{"compound": "orthorhombic IrSiAs", "space_group": "Pmn21", "method": "r2SCAN+rVV10", "volume [Å3/atom]": 16}
{"compound": "NaCl-type LaSb", "method": "DFT (r2SCAN)", "theoretical density [g/cm³]": 6.12, "cohesive energy [eV atom⁻¹]": 4.77, "DOS at the Fermi level [per eV per atom]": 0.059, "experiment": "cohesive energy = 913 kJ/mol, or 4.73 eV per atom (heats of formation)"}
{"compound": "double perovskite Ca2MgWO6", "method": "hybrid DFT (HSE06)", "ΔEf [eV atom⁻¹]": -2.8}
{"compound": "monoclinic HfTiN2Cl2", "space_group": "P21/m", "method": "r2SCAN+rVV10", "volume [Å3/atom]": 18}
{"compound": "MgSe", "space_group": "P42/mnm", "method": "DFT (r2SCAN)", "magnetic moment per atom [μ_B/atom]": 0.0}
{"compound": "HfO2", "space_group": "P63/mmc", "method": "DFT (r2SCAN)", "calculated direct band gap [eV]": 1.52, "experiment": "HfO2 (phase not stated): smallest direct gap = 5.9 eV"}
{"compound": "orthorhombic Mn2Pt", "space_group": "Pnma", "method": "DFT (r2SCAN)", "calculated band gap Eg [eV]": 0.0}
{"compound": "monoclinic RbV3O6", "space_group": "P21/c", "method": "r2SCAN+U", "theoretical density [g/cm³]": 3.66, "energy relative to the most stable decomposition products [meV/atom]": 56}
{"compound": "tetragonal Cs2PdI2Br4", "space_group": "I4/mmm", "method": "r2SCAN+rVV10", "calculated band gap volume deformation potential [eV]": 3.63, "bandgap shift per unit pressure [meV per GPa]": -239.5, "calculated volume deformation potential of the minimum direct band gap [eV]": 2.55}
{"compound": "monoclinic KFe5CrS7", "space_group": "Cm", "method": "DFT (r2SCAN)", "magnetic moment per atom [μ_B/atom]": 0.0}
{"compound": "orthorhombic Cs2PtAs2", "space_group": "Cmcm", "method": "HSEsol", "calculated direct band gap [eV]": 1.71, "calculated E_gap with SO coupling [eV]": 1.48, "theoretical density [g/cm³]": 6.14, "energy relative to the most stable decomposition products [meV/atom]": -50}
{"compound": "orthorhombic KMn2Zn2As3", "space_group": "Pmmm", "method": "DFT (r2SCAN)", "magnetic moment per atom [μ_B/atom]": 0.0}
{"compound": "NaSnC6", "space_group": "P-1", "method": "r2SCAN+rVV10", "energy relative to the most stable decomposition products [meV/atom]": 18, "DOS at the Fermi level [per eV per atom]": 0.09}
{"compound": "KSrP", "space_group": "F-43m", "method": "hybrid DFT (HSE06)", "calculated band gap Eg [eV]": 1.9}
{"compound": "orthorhombic BiCoO3", "space_group": "Pnma", "method": "r2SCAN+U", "volume [Å3/atom]": 12}
{"compound": "orthorhombic AgHCl3", "space_group": "Pnma", "method": "DFT (PBEsol)", "ΔEf [eV atom⁻¹]": -0.4}
{"compound": "Y2S3", "space_group": "Pnma", "method": "r2SCAN+rVV10", "K0 [GPa]": 87}
{"compound": "rhombohedral CdI2", "space_group": "R-3m", "method": "HSE06+D3", "calculated direct band gap [eV]": 3.39, "theoretical density [g/cm³]": 5.92, "experiment": "CdI2 (P63mc): smallest direct gap = 3.8 eV (at an unstated temperature, by optical reflectivity, on a single crystal); CdI2 (α): density = 5.67 g/cm³"}
{"compound": "triclinic Mn4F13", "space_group": "P1", "method": "r2SCAN+rVV10", "ΔEf [eV atom⁻¹]": -2.8}
{"compound": "trigonal Gd8C3S6", "space_group": "P-31m", "method": "DFT (PBE)", "maximum atomic magnetic moment μ_max [μ_B]": 6.88, "volume magnetization μ0M [T]": 0.89, "min(E_non-FM) − EFM [meV per magnetic atom]": -5}
{"compound": "hexagonal AlTcI3Cl4", "space_group": "P63mc", "method": "r2SCAN+rVV10", "ΔEf [eV atom⁻¹]": -1.0}
{"compound": "orthorhombic LiCaSiB7", "space_group": "Pmc21", "method": "DFT (r2SCAN)", "ΔEf [eV atom⁻¹]": -0.3}
{"compound": "orthorhombic YClF2", "space_group": "Cmcm", "method": "DD-r2SCANH with spin-orbit coupling", "calculated band gap Eg [eV]": 8.4}
{"compound": "monoclinic BaCr2Te4", "space_group": "C2/m", "method": "DFT (r2SCAN)", "remark": "the magnetic order is undecided", "magnetic moment per atom [μ_B/atom]": 0.0}